Computed values

Calculations on Ru2PtAg (space group P3m1, trigonal) with PET-MAD-S 1.6 (machine-learned potential) yield an average volume per atom of 14.8 A^3/atom.
With PBE+D3(BJ), we obtain for ordered Sn0.5Ge0.5O2 (space group I-4m2, tetragonal) (+2.4% strain applied along the [001] axis) an average volume per atom of 12.7 A^3/atom.
Calculations on ordered Hf0.5Ti0.5VO4 (space group P2, monoclinic) with DFT (PBEsol) yield an average volume per atom of 11.6 A^3/atom.
With LAK, we obtain for WC-type NbN (space group P-6m2) an average volume per atom of 11.4 A^3/atom. Measurements on it find a volume of 10.44 Å³/atom (diffraction).
Calculations on Li2CdSiO4 (space group C2/m, monoclinic) (-2.4% isotropic strain within the (001) plane) with DFT (PBEsol) yield an average volume per atom of 9.3 A^3/atom. In the lab, unstrained Li2CdSiO4 (Pnma) shows a volume of 11.11 Å³/atom (diffraction).
With PBE+D3(BJ), we obtain for 4H-silicon carbide (+1% strain applied along the [0001] axis) an average volume per atom of 10.4 A^3/atom. Experimentally, unstrained SiC (R3m) has a volume of 10.36 Å³/atom (diffraction).
With PET-MAD-S 1.6 (machine-learned potential), we obtain for HfTi2NbN4 (space group P4mm, tetragonal) (-1.5% isotropic strain within the (100) plane) an average volume per atom of 10.3 A^3/atom.
Calculations on Sn2WMoS8 (space group Pmm2) with rVV10 yield an average volume per atom of 21.7 A^3/atom.
With DFT (LDA), we obtain for In3SbAs2 (space group P3m1, trigonal) an average volume per atom of 29.6 A^3/atom.
Calculations on La2TeO6 (space group R-3) with DFT (PBEsol) yield an average volume per atom of 14.2 A^3/atom.
Calculations on K2CuSbCl6 (space group Fm-3m, cubic) with MACE-MPA-0 (machine-learned potential) yield an average volume per atom of 28.1 A^3/atom.
With DFT (PBEsol), we obtain for Fe6PdNi (space group P4/mmm, tetragonal) an average volume per atom of 11.7 A^3/atom.
With r2SCAN+D3(BJ), we obtain for AsGaSe2Te (space group R3m, rhombohedral) an average volume per atom of 23.9 A^3/atom.
Calculations on PbHfO3 (space group Amm2) (-1.2% biaxial strain in the (100) plane) with DFT (PBEsol) yield an average volume per atom of 13.9 A^3/atom. Measurements on unstrained PbHfO3 (Pbam) find a volume of 14.12 Å³/atom (diffraction).
Calculations on ordered Sn0.375Ge0.625 (space group P3m1, trigonal) with SevenNet-l3i5 (machine-learned potential) yield an average volume per atom of 28.1 A^3/atom.
Calculations on Ba3HfTi2O9 (space group Cmm2, orthorhombic) with MACE-MPA-0 (machine-learned potential) yield an average volume per atom of 13.9 A^3/atom.